DFT results

Task: estimate the PET-OMat-S (machine-learned potential) result for Ti5WCo4 in P4/mmm, tetragonal.
Answer: E_form -0.3 eV/atom

Task: estimate the optB88-vdW result for HfZr2SSe3Te2 in Cm, monoclinic (remark: doubtful: it includes the strain energy of another functional's geometry).
Answer: E_form -1.4 eV/atom

Q: What does DFT (PBEsol) give for Fe3Ni in Immm?
A: The E_form is 0.0 eV/atom.

Q: What does DFT (PBEsol) give for La2Co2PbGe3Si2 in C2, monoclinic?
A: The E_form is -0.6 eV/atom.

Task: estimate the DFT (PBEsol) result for Zr3Ni4Si2 in P-62m, hexagonal.
Answer: E_form -0.7 eV/atom

Q: What does r2SCAN meta-GGA give for Na5LiO6 in R32?
A: The E_form is -1.2 eV/atom.

Q: What does optB88-vdW give for WSiC2 in R3m, rhombohedral (remark: doubtful: it includes the strain energy of another functional's geometry)?
A: The E_form is 0.2 eV/atom.

Task: estimate the DFT (PBEsol) result for Bi3CuSiSe7 in P6_3, hexagonal.
Answer: E_form -0.3 eV/atom

Q: What does DFT (PBEsol) give for CoPt2Si3 in P21/m?
A: The E_form is -0.6 eV/atom.

Q: What does DFT (PBEsol) give for NaLa2TlSe3S in Pm, monoclinic?
A: The E_form is -1.6 eV/atom.

Q: What does optB88-vdW give for BaPt4Si4 in I4/m, tetragonal (remark: doubtful: it includes the strain energy of another functional's geometry)?
A: The E_form is -0.7 eV/atom.

Q: What does DFT (PBEsol) give for Ge3Sn3Si2 in Cm, monoclinic?
A: The E_form is 0.1 eV/atom.

Task: estimate the r2SCAN+SOC result for Sc2Au3Ag in P4mm, tetragonal (remark: doubtful: it includes the strain energy of another functional's geometry).
Answer: E_form -0.8 eV/atom

Task: estimate the r2SCAN+D3(BJ) result for AgHg2AlTe4 in I-42m, tetragonal.
Answer: E_form -0.3 eV/atom

Q: What does r2SCAN meta-GGA give for Ta6PdPt in Pm-3?
A: The E_form is -0.3 eV/atom.

Q: What does SG4 give for NbW4Mo in C2/m (remark: doubtful: it includes the strain energy of another functional's geometry)?
A: The E_form is -0.1 eV/atom.

Q: What does rev-vdW-DF2 give for Si2GeSb3Te9 in Cm, monoclinic?
A: The E_form is 0.0 eV/atom.

Q: What does DFT (PBEsol) give for Ta3Te4 in P6_3/m, hexagonal?
A: The E_form is -0.3 eV/atom.

Task: estimate the DFT (PBEsol) result for Ba2Zn7Al in P-4m2, tetragonal.
Answer: E_form -0.2 eV/atom

Task: estimate the r2SCAN+D3(BJ)-ATM result for YGe2NbO6 in Amm2, orthorhombic.
Answer: E_form -2.4 eV/atom

Q: What does DFT (PBEsol) give for Sn5SiC2 in Pm, monoclinic?
A: The E_form is 0.6 eV/atom.

Task: estimate the HSE06 hybrid DFT result for RhPd4 in R-3m, rhombohedral (remark: doubtful: it includes the strain energy of another functional's geometry).
Answer: E_form 0.0 eV/atom

Q: What does SOGGA give for Sr4MgZnSb4 in Cm?
A: The E_form is -0.8 eV/atom.

Task: estimate the DFT (PBEsol) result for Zr4Ti4CuAg3 in I4mm, tetragonal.
Answer: E_form -0.1 eV/atom

Task: estimate the r2SCAN+SOC result for Li3YAs2 in P-3m1, trigonal.
Answer: E_form -1.2 eV/atom

Q: What does HSE06 hybrid DFT give for Al2Si2SO5 in Cm, monoclinic?
A: The E_form is -2.4 eV/atom.

Q: What does OFR2 give for Cd2HgSeTe2 in Cm, monoclinic (remark: doubtful: it includes the strain energy of another functional's geometry)?
A: The E_form is -0.4 eV/atom.

Task: estimate the r2SCAN meta-GGA result for Au3In3BiSb2 in P3m1, trigonal (remark: doubtful: it includes the strain energy of another functional's geometry).
Answer: E_form -0.1 eV/atom

Task: estimate the SCAN+rVV10 result for Li8Rh4Al3Ga in P-43m, cubic.
Answer: E_form -0.6 eV/atom

In experiments on MgAl2O4 (Fd-3m), the formation enthalpy is -2310.4 kJ/mol (spinel, 298 K).
Task: estimate the r2SCAN meta-GGA result for MgAl2O4 spinel.
Answer: E_form -3.3 eV/atom

Q: What does N12 give for TaPdNiTe3 in P21/m (remark: doubtful: it includes the strain energy of another functional's geometry)?
A: The E_form is -0.5 eV/atom.

Experiment gives NbNi3 (Pmmn) a formation enthalpy of -130 kJ/mol (give or take 0.049, by calorimetry).
Task: estimate the SevenNet-l3i5 (machine-learned potential) result for NbNi3 in P6_3/mmc, hexagonal.
Answer: E_form -0.3 eV/atom